formula, space group, system, method, remark, result, experiment
monoclinic Y₄Hf₂TiSnO₁₄, C2/m, -, LDA, doubtful: it includes the strain energy of another functional's geometry, ΔHf -3.7 eV per atom, -
B11 ZrAg, -, "(001) facet, thickness t = 6.5 Å", MACE-MPA-0 (machine-learned potential), -, surface formation energy 2.2 J/m2, -
monoclinic La₂CdSnO₆, P2₁/c, "(001) facet, thickness t = 9.0 Å", GGA-PBE, doubtful: it includes the strain energy of another functional's geometry, surface formation energy 0.9 J/m2, -
zircon (ZrSiO₄), -, "(110) facet, thickness t = 9.4 Å", PBE0@PBE, -, VBM depth below vacuum 9.5 eV, -
Sn3SiGe4, P3m1, -, PET-OMat-S (machine-learned potential), -, ΔHf 0.1 eV per atom, -
monoclinic MnFe₃, C2/m, "(010) facet, thickness t = 3.6 Å", MEAM (force field), -, surface formation energy 2.2 J/m2, -
Hf4SnGeSi2O16, P-4m2, "neutral O vacancy (site 1 of 4), 24-atom cell, from the pure elements", TPSS, doubtful: it includes the strain energy of another functional's geometry, formation enthalpy 5.6 eV, -
monoclinic In₃GaPSbAs₂, Pm, -, LDA, -, excess enthalpy over a mechanical mixture of Pmm2 In₃GaPAs₃ and Pmm2 In₃GaPSb₃ 12.56 meV per atom, -
α-NaFeO2-type KBiS₂, -, "v_S (q = 0) defect, supercell of 28 atoms", r²SCAN, -, calculated widest DOS gap near the Fermi level EF 1.344 eV; calculated electronic gap between occupied and empty levels 1.344 eV, "undoped KBiS2 (R-3m): band gap = 1.55 eV (powder, diffuse reflectance)"
AlN, -, "slab cut parallel to the (112̄0) plane, film thickness ~8 Å", revTPSS, -, electron affinity (EA) 2.8 eV, -
PdNiGe2, Pmn21, "(100) surface, 5.3 Å film", r²SCAN, doubtful: it includes the strain energy of another functional's geometry, surface formation energy 1.3 J/m2, -
TaMoCN, P3m1, -, GGA-PBE, -, cell volume per atom 11 A^3/atom, -
trigonal SnGeS₄, P3m1, "Ga_Sn defect, site fraction 1/4", PBE+D3(BJ), -, energy of substitution 0.6 eV, -
tetragonal Pb₄HfZrTi₂O₁₂, I4mm, -, r²SCAN, -, cell volume per atom 14 A^3/atom, -
LuNi2B2C, I4/mmm, "(100) surface, 6.9 Å film", rev-vdW-DF2, doubtful: it includes the strain energy of another functional's geometry, surface formation energy 2.5 J/m2, -
rhombohedral PdNi, R3̄m, "(101̄0) facet, thickness t = 3.9 Å", GGA-PBE, -, mean NN distance 2.491 angstrom; film thickness (nucleus to nucleus) 2.832 angstrom; shortest interatomic distance 2.368 angstrom, -